First-principles data

## cubic Al2 Co1 Rh1 (Fm$\bar{3}$m)
MACE-MPA-0 (machine-learned potential) results
formation energy: -0.82 eV/atom

## AlN (Fm-3m), +1.5% uniaxial strain along [001]
PBEsol results
V/N: 8.3 Å³/atom
observed: unstrained AlN (P63mc): volume = 10.43 Å³/atom (diffraction)

## orthorhombic C3 Ge3 Si4 Sn2 (Pmm2), -2% biaxial strain in the (010) plane
r²SCAN results
V/N: 16.8 Å³/atom

## tetragonal In3 Li1 P2 Te2 (P$\bar{4}$m2)
N12 results
compression modulus: 41 GPa

## monoclinic S3 Se5 Sn4 (Pm)
vdW-DF2 results
Voigt–Reuss–Hill shear modulus: 13.35 GPa
modulus of elasticity (Hill average): 34.05 GPa
ν (Hill average): 0.275

## cubic Co3 Si1 (Fm$\bar{3}$m)
WC results
D(E) averaged from about 0.2 eV below to about 0.2 eV above E$_{F}$: 1.240 states/eV per atom
average v$_{F}$: 2.099 10⁵ m/s
spin polarization near the Fermi level: -65.47 %
maximum local spin moment: 1.442 μB

## tetragonal Cl1 F1 Yb1 (P4/nmm)
TASK results
average electron effective mass: 0.50 m0

## chalcopyrite ZnSiAs2 (I-42d), -1.2% biaxial strain in the (110) plane
PET-OMat-S+D3(BJ) (machine-learned potential) results
E(ε) − E(0): 2.988 meV per atom
half-trace of the in-plane stress tensor (compression negative): -1.894 GPa